* Ag2Sn5 (space group No. 12): DFT-LDA electronic DOS in a window of about ±0.2 eV centered on the Fermi energy 0.439 states/eV per atom
* EuLi4P3 (space group No. 123): optPBE-vdW electronic DOS in a window of about ±0.2 eV centered on the Fermi energy 0.511 states/eV per atom, spin polarisation in the vicinity of the Fermi level 42.51 %, largest on-site spin moment 6.468 μB
* TaPd (space group P4/nmm): HISS electronic DOS in a window of about ±0.2 eV centered on the Fermi energy 0.330 states/eV per atom, average electron speed at the Fermi level 6.476 10⁵ m/s, polycrystalline shear modulus in the Voigt-Reuss-Hill approximation 97.80 GPa, Hill-averaged Young's modulus 257.4 GPa, elastic stiffness coefficient c11 317.4 GPa, elastic stiffness coefficient c12 218.5 GPa
* MnFeCo3PtNi2 (space group P2/m): rVV10 electronic DOS in a window of about ±0.2 eV centered on the Fermi energy 1.203 states/eV per atom, spin polarisation in the vicinity of the Fermi level -3.10 %, largest on-site spin moment 2.806 μB
* La2NiCuSi4 (space group Amm2), -2.4% biaxial strain in the (001) plane: r²SCAN electronic DOS in a window of about ±0.2 eV centered on the Fermi energy 0.275 states/eV per atom, E_strain 12.29 meV per atom, avg. in-plane stress (+ = tension) -4.528 GPa
* CuFeSb (space group No. 129): SCAN+rVV10 electronic DOS in a window of about ±0.2 eV centered on the Fermi energy 0.404 states/eV per atom, spin polarisation in the vicinity of the Fermi level -25.32 %, largest on-site spin moment 2.679 μB; vs lab value: ordered moment 1.5 μB (for Fe, neutron powder diffraction)
* NbTi2Si2C5 (space group P3m1): r2SCAN+SOC electronic DOS in a window of about ±0.2 eV centered on the Fermi energy 0.380 states/eV per atom
* Sc5Co4Ge (space group P4/mmm): r²SCAN electronic DOS in a window of about ±0.2 eV centered on the Fermi energy 0.311 states/eV per atom, spin polarisation in the vicinity of the Fermi level 21.40 %, polycrystalline shear modulus in the Voigt-Reuss-Hill approximation 59.75 GPa, Hill-averaged Young's modulus 148.8 GPa, elastic stiffness coefficient c11 177.7 GPa, elastic stiffness coefficient c12 51.70 GPa
* Co2Pt2PdNi (space group No. 99): BLYP electronic DOS in a window of about ±0.2 eV centered on the Fermi energy 1.081 states/eV per atom, spin polarisation in the vicinity of the Fermi level -63.96 %, largest on-site spin moment 1.851 μB
* Pd5PbAs (space group P4/mmm), on the lattice of Pd5PbP: GGA-PBEsol electronic DOS in a window of about ±0.2 eV centered on the Fermi energy 0.413 states/eV per atom
* In (space group No. 166): r²SCAN electronic DOS in a window of about ±0.2 eV centered on the Fermi energy 0.457 states/eV per atom, average electron speed at the Fermi level 12.58 10⁵ m/s
* MgZnMo2P4 (space group P-3m1): r²SCAN electronic DOS in a window of about ±0.2 eV centered on the Fermi energy 0.157 states/eV per atom
* ordered Lu2In0.5Ga0.5N (space group No. 187), fixed Y4InGaN2 cell: DFT-LDA electronic DOS in a window of about ±0.2 eV centered on the Fermi energy 0.518 states/eV per atom
* K2Cd (space group No. 191): BLYP electronic DOS in a window of about ±0.2 eV centered on the Fermi energy 0.809 states/eV per atom, average electron speed at the Fermi level 5.243 10⁵ m/s
* BeCu4S5 (space group No. 160): GGA-PBEsol electronic DOS in a window of about ±0.2 eV centered on the Fermi energy 0.626 states/eV per atom
* ordered Sc2S0.5Se2.5 (space group No. 12), uniaxial strain ε = +2.4% along [100]: r²SCAN electronic DOS in a window of about ±0.2 eV centered on the Fermi energy 0.064 states/eV per atom, E_strain 3.810 meV per atom, uniaxial stress (tension positive) 2.105 GPa
* ordered SrSn0.75Si0.25 (space group No. 25), uniaxial strain ε = +3% along [001]: r²SCAN electronic DOS in a window of about ±0.2 eV centered on the Fermi energy 0.370 states/eV per atom, E_strain 5.618 meV per atom, uniaxial stress (tension positive) 1.709 GPa
* ZrCo2Ga Heusler alloy, under biaxial strain of -2% in the (001) plane: r²SCAN electronic DOS in a window of about ±0.2 eV centered on the Fermi energy 0.364 states/eV per atom, average electron speed at the Fermi level 3.659 10⁵ m/s, spin polarisation in the vicinity of the Fermi level 83.22 %, largest on-site spin moment 0.780 μB, E_strain 9.010 meV per atom, avg. in-plane stress (+ = tension) -5.303 GPa
* TaVAu4Ni2 (space group No. 21): HSEsol electronic DOS in a window of about ±0.2 eV centered on the Fermi energy 0.301 states/eV per atom, spin polarisation in the vicinity of the Fermi level 0.75 %, largest on-site spin moment 2.275 μB
* SiTe (space group No. 74), fixed SiSe cell: MVS electronic DOS in a window of about ±0.2 eV centered on the Fermi energy 0.118 states/eV per atom
* L12 Fe3Ga, 120° magnetic order: r²SCAN electronic DOS in a window of about ±0.2 eV centered on the Fermi energy 0.959 states/eV per atom, average electron speed at the Fermi level 1.501 10⁵ m/s, largest on-site spin moment 2.532 μB, energy relative to the FM-initialized state 352.2 meV per Fe atom; vs lab value: Fe3Ga (Fm-3m): ordered moment 2.18 μB (for Fe, 298 K, site D)
* ordered CdS0.75Te0.25 (space group No. 65): HSE electronic DOS in a window of about ±0.2 eV centered on the Fermi energy 0.053 states/eV per atom
* Nb6AgPd3 (space group Amm2): r2SCAN-L electronic DOS in a window of about ±0.2 eV centered on the Fermi energy 0.767 states/eV per atom
* La4BiSbSe2 (space group No. 10): GGA-PBEsol electronic DOS in a window of about ±0.2 eV centered on the Fermi energy 0.473 states/eV per atom, polycrystalline shear modulus in the Voigt-Reuss-Hill approximation 33.98 GPa, Hill-averaged Young's modulus 86.72 GPa, Poisson's ratio (Hill) 0.276, longitudinal wave velocity of the polycrystalline aggregate 3.949 km/s, polycrystalline transverse sound velocity 2.196 km/s